First-principles data

Within r2SCAN, the hexagonal Laves phase HfFe$_2$(10$\bar{1}$0) surface (4.2 Å film) is found to have a work function Φ of 3.72 eV.

Within r2SCAN, the La$_3$Co$_2$Si$_2$N$_3$(1 0 0) surface in No. 139 (5.7 Å film) is found to have a work function Φ of 2.93 eV.

In experiments on IrSi (Pnma), the work function is 5.08 eV (photoemission in UHV). Within BEEF-vdW, the (010) surface of IrSi in P21/c (11.4 Å film) is found to have a work function Φ of 4.96 eV.

The (001) surface of Nb6Mn5Ru in Immm (12.9 Å film) was studied in r2SCAN, where its work function Φ equals 4.45 eV.

the LaPtAuSi$_2$(1 0 0) surface in No. 129 (12.9 Å film) was studied in optB86b-vdW, where its work function Φ equals 4.27 eV.

Within HSE06, a (001) thin film of LaPdGe$_2$ (about 9 Å thick) is found to have a work function Φ of 3.89 eV.

the Mg$_4$Co(0 0 1) surface in No. 15 (3.9 Å film) was studied in r2SCAN (remark: doubtful), where its work function Φ equals 3.45 eV.

Within HSE06, a (10$\bar{1}$0) thin film of Ti$_6$Bi$_2$P (about 12 Å thick (on the ordered crystal's own axes)) is found to have a work function Φ of 3.96 eV.

the Ti$_5$Ru(1 1 0) surface in No. 123 (8.5 Å film) was studied in PBEsol, where its work function Φ equals 4.22 eV.

the LaPdNiSb$_2$(1 0 0) surface in No. 129 (9.1 Å film) was studied in r2SCAN+rVV10, where its work function Φ equals 4.13 eV.

Within WC, the TiTaW$_2$(0 1 0) surface in No. 44 (9.0 Å film) is found to have a work function Φ of 4.77 eV.

Cl incorporated on the Te sublattice (site 2 of 3) in a sheet of Bi$_2$Te$_3$ (1 in 18) was studied in HSE06 (remark: doubtful), where its work function Φ equals 3.99 eV.

A (101) thin film of Fe$_2$Co$_4$CGe$_2$ (about 12 Å thick ({111} on the underlying cubic axes)) was studied in PBEsol (remark: doubtful), where its work function Φ equals 5.00 eV.

The (100) surface of VMo8 in I4/mmm (9.3 Å film) was studied in HSE06, where its work function Φ equals 3.81 eV.

Within PBEsol, the Rh$_5$Cu(1 0 1) surface in No. 123 (7.8 Å film) is found to have a work function Φ of 4.75 eV.

the AgIn$_4$(1 1 0) surface in No. 139 (4.6 Å film) was studied in PBEsol, where its work function Φ equals 4.14 eV.